First-principles data

When tetragonal Fe28Ga5Te8 (space group P4/m, No. 83) is calculated with DFT-r2SCAN, the G is 29 GPa and the Young's modulus E is 73 GPa.

When the (101) face of triclinic Li2Mo3Se4 (space group P-1, No. 2) is calculated with DFT-r2SCAN (remark: may be polar), the surface formation energy is 0.48 J/m².

We ran DFT-r2SCAN on HfPt5Sn2 (space group I4/mmm) and found that its V/N is 20.2 Å³/atom.

When rhombohedral CsPt2Te3 (space group R-3m, No. 166) (elements: metals) is calculated with r²SCAN+rVV10, the lowest E_f (antisite pair) is 2.94 eV.

When the (112) surface of YbNiRhAs2 (space group P4/nmm) is calculated with RPBE (remark: on (112), nearest to Ni and Rh), the RPBE activation energy for CO2 dissociation from the gas phase is 0.71 eV, the RPBE activation energy for CO2* dissociation is 1.14 eV, the RPBE energy of the CO2 dissociation transition state relative to the gas-phase molecule and clean surface is 0.71 eV and the RPBE energy of CO2 fragments coadsorbed on neighboring sites is 0.16 eV.

When Ta8C6N3 (space group P-31m) is calculated with DFT-r2SCAN, the theoretical density is 13.39 g/cm^3, the energy above the convex hull of competing phases is 62 meV per atom, the cohesive energy of the solid is 8.06 eV per atom and the DOS at EF is 0.20 per eV per atom.

When ZrZnAl6 (space group P4/mmm) is calculated with DFT-r2SCAN, the V/N is 16.6 Å³/atom.

We ran DFT-r2SCAN on trigonal BaLa6Hf14N21 (space group P-3, No. 147) and found that its V/N is 13.5 Å³/atom.

When tetragonal Nb2C (space group I41/amd, No. 141) is calculated with a learned potential, on a structure that the potential relaxed and DFT didn't, the V_MLIP (MLIP-relaxed geometry, not DFT-relaxed) is 14.14 Å³/atom, the MLIP formation energy (MLIP-relaxed structure, no DFT relaxation) is -0.480 eV per atom and the ΔE_MLIP vs. competing phases (MLIP-relaxed, not DFT-relaxed) is 130 meV per atom. In the lab, Nb2C (phase not stated) shows a formation enthalpy of -185.8 kJ/mol (298 K).

We ran r²SCAN+rVV10 on orthorhombic SrLaSbS4 (space group Pnma, No. 62) and found that its V/N is 25.0 Å³/atom.

We ran DFT-r2SCAN on orthorhombic ScMn5Ga7 (space group Imm2, No. 44) (remark: the magnetic order is undecided) and found that its net magnetic moment μ is 0.00 μ_B/atom.

When ramsdellite-type TiO2 is calculated with revTPSS, the theoretical density is 3.84 g/cm^3. As measured, TiO2 (Pnma) has a density of 3.87 g/cm³ (TiO2-R (ramsdellite)).

When a copper interstitial defect (Cu_i) in rhombohedral Na2BiNbO6 (space group R-3, No. 148) is calculated with DFT-r2SCAN, the binding energy of an extra copper atom to the host lattice is -0.72 eV, the change in cell volume induced by one extra copper atom is 18.6 Å3 and the Cu-induced change in net cell magnetic moment (one atom added) is 1 μB.

We ran DFT-HSE06 on honeycomb Na2IrO3 and found that its computed band gap is 0.00 eV. Measurements on it find a band gap of 0.42 eV (Mott gap, approximate).

When BeGaAlGeN4 (space group I-4) is calculated with HSEsol, the net magnetic moment μ is 0.00 μ_B/atom.

When tetragonal Ga3Zr8Si5Te8 (space group P-4m2, No. 115) is calculated with DFT-r2SCAN, the bulk elastic modulus is 41 GPa.

We ran DFT-r2SCAN on orthorhombic Fe10Pd17Al3 (space group Cmmm, No. 65) and found that its E_f is -0.31 eV per atom.

We ran DFT-r2SCAN on PaPd6Bi (space group P4/mmm) and found that its theoretical density is 12.79 g/cm^3, its energy above the convex hull of competing phases is 39 meV per atom, its cohesive energy of the solid is 4.69 eV per atom and its DOS at EF is 0.60 per eV per atom.

We ran DFT-r2SCAN on V4Mn3Co (space group Im-3m) and found that its bulk elastic modulus is 56 GPa.

When LiMgTiSbO6 (space group R3) is calculated with DFT-r2SCAN, the net magnetic moment μ is 0.00 μ_B/atom.

We ran DFT-r2SCAN on the (01-12) surface of TaZnCN (space group P3m1) and found that its surface formation energy is 1.32 J/m².

When triclinic MgBr4Cl5 (space group P1, No. 1) is calculated with r²SCAN+rVV10, the net magnetic moment μ is 0.00 μ_B/atom.

We ran a learned potential, at 300 K with vibrations, on a structure that the potential relaxed and DFT didn't on TaMo2C3 (space group P63/mmc) and found that its MLIP atomic volume at room temperature with phonon contributions is 10.55 Å³/atom.

When the (310) face of A15 Mo3Ga is calculated with DFT-r2SCAN, the surface formation energy is 2.93 J/m².

We ran DFT-r2SCAN on orthorhombic Mn8Fe6Si4Bi5 (space group Cmmm, No. 65) and found that its net magnetic moment μ is 1.76 μ_B/atom.

When TlAgZnGeS4 (space group I-4) is calculated with r²SCAN+rVV10, the V/N is 22.3 Å³/atom.

When tetragonal NaNi5Ge3 (space group P4/mmm, No. 123) is calculated with DFT-r2SCAN, the net magnetic moment μ is 0.00 μ_B/atom.

We ran DFT-r2SCAN on the (121) face of chrysoberyl-type BeCr2O4 and found that its surface formation energy is 2.04 J/m².

When monoclinic ZrTa2C3 (space group C2/m, No. 12) is calculated with DFT-r2SCAN, the bulk elastic modulus is 302 GPa.

We ran a learned potential, on slabs that it relaxed and DFT didn't on tetragonal MgZr (space group P4/nmm, No. 129) (face: (0 0 1)) and found that its Wulff-averaged surface energy from slabs optimized by a machine learning interatomic potential without DFT relaxation is 1.17 J/m², its area fraction of the dominant facet family in the Wulff shape (MLIP-relaxed slabs, no DFT relaxation) is 34 %, its Wulff shape flatness (MLIP-relaxed slabs, no DFT relaxation) is 1.52, its elongation of the Wulff polyhedron based on surface slabs relaxed by a machine-learned force field instead of DFT is 1, its Wulff shape sphericity (MLIP-relaxed slabs, no DFT relaxation) is 0.91 and its area fraction of {001} facets in the Wulff shape (MLIP-relaxed slabs, no DFT relaxation) is 34 %.

We ran DFT-r2SCAN on interstitial H in Tm3Al5O12 (space group Ia-3d) (remark: 4f moments left out) and found that its binding energy of an extra hydrogen atom to the host lattice is -3.13 eV, its change in cell volume induced by one extra hydrogen atom is 2.6 Å3 and its H-induced change in net cell magnetic moment (one atom added) is 1 μB.

We ran r²SCAN+rVV10 on monoclinic CuInSe2 (space group P2/m, No. 10) and found that its V/N is 23.9 Å³/atom. Measurements on CuInSe2 (I-42d) find a volume of 24.29 Å³/atom (diffraction).